Calculated properties

When Hg3SSeTe [P3m1] is calculated with DFT (PBE), the cell volume per atom is 31.5 A^3/atom. We ran PBE+U on Ca2MnGe2O8 [P4bm] and found that its unit-cell edge length a is 8.498 Å and its c is 5.128 Å. When NaBiO3 [R3c] (R3c starting geometry) is calculated with HSE06@PBE, the computed electronic band gap is 1.41 eV. Experimentally, NaBiO3 (R-3) has a band gap of 2.53 eV. When Mo5Co3Pt2 [P4/mmm] is calculated with rev-vdW-DF2, the density of states within about 0.2 eV of the Fermi energy is 0.699 states/eV per atom. We ran SevenNet-l3i5 (machine-learned potential) on Ruddlesden–Popper Li2SrTa2O7 [I4/mmm] (+2.4% (001) biaxial strain, out-of-plane dimension fixed) and found that its E_strained − E_unstrained is 17.36 meV per atom and its mean in-plane normal stress in the tension-positive convention is 8.939 GPa. When Ba2BiTaS6 [Fm-3m] is calculated with DFT (PBEsol), the computed electronic band gap is 0.95 eV. We ran DFT (PBEsol) on VNbO4 [P-42_1m] and found that its cell volume per atom is 10.8 A^3/atom. When Hf2CoNi3Si4 [C222] is calculated with r2SCAN+rVV10, the density of states within about 0.2 eV of the Fermi energy is 0.411 states/eV per atom, the spin polarization P close to the Fermi level is -0.91 % and the largest on-site spin moment is 1.003 Bohr magnetons. When a sheet of MoSe2 (in the NbSe2 lattice) is calculated with rev-vdW-DF2, the electron affinity χ is 4.61 eV. When CaFCl [P63/mmc] (+2% biaxial strain in the (11-20) plane, other dimensions held) is calculated with HSE06@PBE, the computed electronic band gap is 6.99 eV. When CrIn2TiO6 [P-6m2] is calculated with DFT (PBEsol), the density of states within about 0.2 eV of the Fermi energy is 0.241 states/eV per atom, the spin polarization P close to the Fermi level is 31.90 % and the largest on-site spin moment is 2.925 Bohr magnetons. When LaBiAl2O6 [R32] (+1.5% biaxial strain in the (0001) plane, other dimensions held) is calculated with DFT (PBE), the nearest-neighbor distance averaged over all atoms is 2.049 Å, the minimum first-shell distance around Al is 1.943 Å and the maximum first-shell bond length around aluminum is 1.957 Å. We ran HSE06@PBE on Na2Li2Se3S [P3m1] and found that its computed min. direct gap is 1.341 eV. We ran DFT (PBE) on Al3Ga4As7 [R3m] and found that its theoretical density is 4.433 g/cm^3, its nearest-neighbor distance averaged over all atoms is 2.484 Å, its unit-cell edge length a is 4.063 Å, its c is 69.53 Å and its mean bond length between the Al site and its 4 nearest neighbours is 2.482 Å. When wurtzite ZnO [P63mc] (-0.75% uniaxial strain along [11-20]) is calculated with PET-OMat-S+D3(BJ) (machine-learned potential), the min. optical phonon freq. at Γ (imag. as negative) is 95.73 1/cm. We ran r2SCAN+rVV10 on BVCSi [R3m] and found that its density of states within about 0.2 eV of the Fermi energy is 0.379 states/eV per atom and its average vF is 3.874 10⁵ m/s. We ran CHGNet 0.3.0 (machine-learned potential) on ordered Ga0.5Al0.5P [P-4m2] and found that its cell volume per atom is 20.9 A^3/atom. We ran PBE+D3(BJ) on BiAgSeTe [R3m] and found that its theoretical density is 8.296 g/cm^3, its nearest-neighbor distance averaged over all atoms is 2.907 Å, its unit-cell edge length a is 4.261 Å, its c is 19.99 Å and its mean bond length between the Bi site and its 6 nearest neighbours is 3.047 Å. We ran Tersoff (force field) on zinc-blende Si0.5Ge0.5 and found that its isotropic shear modulus μ (Hill approximation) is 56.96 GPa, its Hill-averaged Young's modulus is 140.1 GPa, its relative energy vs. the Pmm2 polymorph is 1.24 meV per atom, its Poisson's ratio (Hill) is 0.230, its empirical Vickers hardness estimate is 8.601 GPa and its polycrystalline P-wave velocity is 6.424 km s⁻¹. When TiWN2 [R-3m] (at 6 GPa) is calculated with DFT (PBE), the computed electronic band gap is 0.00 eV. We ran DFT (PBEsol) on AgZn [P4/mmm] (P4/mmm starting geometry) and found that its heat of formation is -0.06 eV per atom. Experiment gives AgZn (Pm-3m) a formation enthalpy of -13 kJ/mol. When Al3N2P [Imm2] is calculated with SevenNet-0 (machine-learned potential), the incompressibility is 127 GPa. When GeBi2Sb2Te7 [P-3m1] is calculated with rev-vdW-DF2, the unit-cell edge length a is 4.347 Å, the c is 23.76 Å, the theoretical density is 6.947 g/cm^3, the nearest-neighbor distance averaged over all atoms is 3.060 Å, the minimum first-shell distance around Te is 3.011 Å and the maximum first-shell bond length around tellurium is 3.255 Å. We ran GLLB-SC on CdSnO2 [P4/nmm] and found that its electron effective mass m* is 0.56 m₀.